With LDA, we obtain for AgInCl4 (space group No. 82) a bulk modulus of 18 GPa.
With r2SCAN, we obtain for the lanthanum strontium tin oxide La$_2$SrSnO$_6$ (space group R-3) a bulk modulus of 94 GPa.
With PET-OMAD-S (machine-learned potential), we obtain for the potassium copper selenide KCu$_3$Se$_2$ (space group P-3m1) a formation energy of -0.4 eV/atom.
Calculations on Al2 As6 B1 Ga1 In2 (space group Cm) with r2SCAN+D3(BJ) yield a formation energy of -0.3 eV/atom.
With r2SCAN, we obtain for the hafnium gallium carbide Hf$_2$GaC (space group P6$_3$/mmc) a density of states within about 0.2 eV of the Fermi level of 0.274 states/eV per atom.
With r2SCAN+D4, we obtain for Ca1 H1 Mg1 P1 (space group R-3m) ((11-20) plane strained biaxially by +2%, remaining dimensions unchanged) a calculated smallest direct gap of 2.633 eV.
Calculations on intermetallic RhCu$_2$Al$_3$ (space group P4/mmm) with PET-OMat-S (machine-learned potential) (remark: without LO-TO splitting) yield a highest zone-center phonon frequency of 341 cm-1.
With LDA (VWN), we obtain for Ta3Ga (space group Pmmn) a density of states within about 0.2 eV of the Fermi level of 0.821 states/eV per atom.
Calculations on the zinc oxide ZnO (space group F-43m) (under uniaxial strain of +2.4% in the [001] direction) with PBEsol (remark: without LO-TO splitting) yield a highest zone-center phonon frequency of 394 cm-1. When unstrained ZnO (P63mc) is measured, the highest zone-centre phonon is 551.7 cm⁻¹ (single crystal, 10 K, inelastic neutron scattering).
Calculations on Ba2SSe (space group R-3m) with TPSS yield a calculated band gap of 2.1 eV.
With r2SCAN, we obtain for brownmillerite-type Sr$_2$In$_2$O$_5$ ([100] axis strained by +1.6%, remaining dimensions unchanged) an energy relative to the unstrained cell of 1.983 meV/atom and a uniaxial stress, positive in tension of 2.509 GPa.
With r2SCAN+D3(BJ)-ATM, we obtain for MgCdZn2Te4 (space group R3m) a lowest optical phonon at the zone centre (negative if imaginary) of 27.02 cm⁻¹, a mean electronic relative permittivity of 6.983 and a long-wavelength refractive index (mean over directions) of 2.643.
Calculations on VPd2Ni2 (space group C2/m) with HSE06 yield a volume of 13 Å³/atom.
Calculations on the zirconium titanium zinc silicide Zr$_3$Ti$_3$Zn$_2$Si (space group P-62m) with HISS yield a density of states within about 0.2 eV of the Fermi level of 0.732 states/eV per atom.
Calculations on Ta2W3Ge (space group R-3m) with HSE06 yield a density of states within about 0.2 eV of the Fermi level of 0.138 states/eV per atom.
With HSE06, we obtain for SrPt2SiAl (space group I-4m2) a density of states within about 0.2 eV of the Fermi level of 0.414 states/eV per atom.